DFT results

## C1 La1 O1 (C2/m), hydrogen at an interstitial site
r²SCAN+rVV10, against HSE06's band edges results
deepest defect level measured from the nearest band edge: 1.44 eV
EC − ED: 1.44 eV
acceptor level above the VBM: 2.98 eV
E_f(H_i⁺, EF = E_VBM): -1.61 eV

## Ba1 La1 O1 (P4/nmm)
DFT (r2SCAN) results
density: 4.13 g/cm^3
cohesive energy (E_coh): 4.96 eV atom⁻¹
D(EF): 0.64 per eV per atom

## Sc2WO6 (P42/mnm), (100) surface
DFT (r2SCAN) results
specific surface energy: 1.14 J/m²

## LiPa3O8 (Pm-3m)
hybrid DFT (HSE06) results
net magnetic moment μ: 0.00 μ_B/atom

## Ca8 Mn8 O32 Si7 Ti1 (Cm)
hybrid DFT (HSE06) results
formation energy per atom: -2.81 eV atom⁻¹

## ordered Hf0.5Zr0.5O2 (P21/c), nitrogen at an interstitial site
DFT (r2SCAN) results
single-atom nitrogen binding energy in the host: -4.51 eV
effective volume of one added nitrogen atom: 5.4 Å3
difference in total cell magnetic moment (with minus without one interstitial N atom): 1 μB

## beta-vanadium(V) oxide (P21/m)
r²SCAN+rVV10 results
shear modulus μ: 48 GPa
modulus of elasticity: 115 GPa

## Co2 Fe1 Mn1 (P4/mmm)
DFT (r2SCAN) results
cell volume per atom: 11.5 A^3/atom

## mackinawite (ferrous sulfide), NSP calculation
DFT (r2SCAN) results
cell volume per atom: 16.6 A^3/atom
experiment: FeS (P4/nmm): volume = 17.03 Å³/atom (298 K, diffraction)

## orthorhombic SZO (Pnma)
hybrid DFT (HSE06) results
calculated bandgap: 5.31 eV

## K3Au5In (Imma), (141) surface
DFT (r2SCAN) results
E_vac − EF: 3.05 eV

## As1 Cu3 S1 Se3 (Cm)
DFT (r2SCAN) results
ΔE_H* (r2SCAN): -0.36 eV
CH3 adsorption energy (r2SCAN): 0.27 eV
ΔE(H*) − ΔE(CH3*) computed with r2SCAN: -0.63 eV